Experimentally, undoped BiTaO4 (P-1) has a band gap of 2.77 eV (powder, UV-visible diffuse reflectance). r²SCAN predicts that Rh at the Ta position (site 1 of 2) in beta-BiTaO4 (1 in 4) has a calculated largest Eg near the Fermi energy of 1.103 eV and a calculated HOMO-LUMO energy gap ΔEHL of 0.314 eV. PBEsol predicts that a (1 0 0) slab of YPdBi2 (P4/nmm, no. 129) (6.9 Å film) has an average nearest-neighbor distance of 2.945 Å, a distance between the top and bottom atomic planes of the slab of 5.168 Å and a min. internuclear distance of 2.699 Å. r²SCAN predicts that neutral interstitial Ag in Au8AgIn2 (Immm, no. 71) (33-atom cell, from the pure elements) has an energy of formation of 0.17 eV. r2SCAN+D3(BJ)-ATM predicts that InSbS2Se (P21/m) has a calculated Eg^dir of 1.627 eV. r²SCAN gives In at the Au position in BaAuGe (P213, no. 198) (1 in 8) a substitution energy of 0.76 eV. rMS-RPBEl gives the (110) surface of Sc3AgIn2 (P4/mmm) (9.5 Å film) a WF of 3.66 eV. PET-MAD-S 1.6+D3(BJ) (machine-learned potential) predicts that a neutral S-on-Te antisite (site 3 of 3) in Ga8Te3SeS4 (P1, no. 1) (32-atom cell, from the pure elements) has an energy of formation of -0.82 eV. PBEsol gives a (1 1 0) slab of CaAuAgIn (F-43m, no. 216) (7.3 Å film) a WF of 3.59 eV. LDA gives a (0 1 0) slab of Cu2HgSiSSe3 (Cm, no. 8) (12.0 Å film) an E_vac − E_VBM of 5.50 eV. LDA predicts that TiSiO4 (Pmmm, no. 47) (remark: doubtful: it includes the strain energy of another functional's geometry) has a ΔHf of -3.13 eV per atom. r²SCAN predicts that a (1 0 0) slab of CaVAs2O8 (C2/m, no. 12) (8.0 Å film) (remark: doubtful: it includes the strain energy of another functional's geometry) has an E_surf of 0.98 J m⁻². PBEsol predicts that the (10-11) surface of MgCrO3 (R-3) (8.2 Å film) has a D(E) averaged from about 0.2 eV below to about 0.2 eV above EF of 0.379 states/eV per atom, a spin polarization near EF of 100 % and a maximum spin magnetic moment on a single atom of 2.036 μ_B.